First-principles data

compound & symmetry & system & method & remark & result & measured \\
\hline
monoclinic Gd$_{2}$OS$_{2}$ & #14 & - & PBEsol & - & cell volume per atom 19 Å3/atom & volume 19.89 Å³/atom (293 K, diffraction) \\
corundum-type V$_{2}$O$_{3}$ & - & lead on the vanadium site, 1 in 16 & r2SCAN & - & average DOS within approximately ±0.4 eV of the Fermi level 0.411 states/eV per atom; near-E$_{F}$ spin polarization 99.54 %; maximum local spin moment 1.725 μB & - \\
monoclinic Ti$_{2}$TaSi$_{3}$ (1 0 0) surface & #10 & 11.2 Å film & PBEsol & - & computed band gap 0.0 eV & - \\
rhombohedral GaLiRb$_{2}$F$_{6}$ & #166 & cadmium on the gallium site (site 2 of 2), 1 in 4 & PBEsol & - & total spin magnetic moment of the cell 1 μB; maximum local spin moment 0.193 μB & - \\
monoclinic Ag$_{2}$Ca$_{2}$Te$_{2}$ICl & #12 & - & SevenNet-l3i5+D3(BJ) (machine-learned potential) & - & E$_{f}$ -1.2 eV per atom & - \\
monoclinic SnIn$_{2}$Mg$_{3}$O$_{8}$ & #8 & neutral oxygen-site vacancy (site 6 of 8), 28-atom cell, from the pure elements & SevenNet-l3i5 (machine-learned potential) & - & E$_{form}$ 3.7 eV & - \\
rhombohedral Rh$_{4}$Zr$_{3}$Mg (11$\bar{2}$0) surface & #166 & 4.6 Å film & HSE03 & doubtful: it includes the strain energy of another functional's geometry & surface formation energy 1.5 J/m² & - \\
2H-WS$_{2}$ & - & gold on the tungsten site, 1 in 8 & r2SCAN+D3(BJ) & - & a 3.222 Å; c-axis lattice parameter 12.33 Å; mean dopant–neighbour distance over the 6 closest atoms 2.549 Å; volumetric strain based on volume per atom 2.920 % & - \\